DFT results

Ge2N4Si (Cc, monoclinic) was studied in AM05, where its calculated energy gap equals 2.29 eV. InCr3O6 (R3) was studied in DFT-r2SCAN, where its largest on-site spin moment equals 2.950 μ_B. BeO4S (I-4, tetragonal) (uniaxially strained by -3% along [110], zero transverse strain) was studied in PBE+D3(BJ), where its strain energy equals 2.606 meV atom⁻¹ and its uniaxial stress σ (positive in tension) equals -2.071 GPa. Within PBE+U, GdNiSi (P21/c, monoclinic) is found to have a lattice parameter along the a axis of 10.37 Å, a lattice constant b of 5.636 Å, a lattice parameter c of 7.427 Å and a lattice parameter β (conventional cell) of 92.20 degrees. Within DFT-PBEsol, LaAgOSe (I41md) is found to have a lattice parameter along the a axis of 4.733 Å, a lattice parameter c of 13.96 Å, a volumetric mass density of 7.257 g/cm^3, a mean distance to the closest neighbouring atom of 2.353 Å, a shortest center-to-vertex distance in the La coordination polyhedron of 2.259 Å and a d_max from La to its first coordination shell of 2.259 Å. V (Im-3m) (+0.5% biaxial strain in the (110) plane) was studied in PET-MAD-S 1.6 (machine-learned potential), where its volume per atom equals 13.5 Å3/atom. Experiment gives unstrained V (Im-3m) a volume of 13.72 Å³/atom (diffraction). AsIn5Sb4 (P4/mmm, tetragonal) was studied in LAK (remark: doubtful: it includes the strain energy of another functional's geometry), where its E_form equals 0.28 eV per atom. CGe (P3m1, trigonal) (under biaxial strain of -4.5% in the (0001) plane) was studied in r2SCAN+D3(BJ) (remark: without LO-TO splitting), where its top zone-centre optical mode equals 845 cm^-1.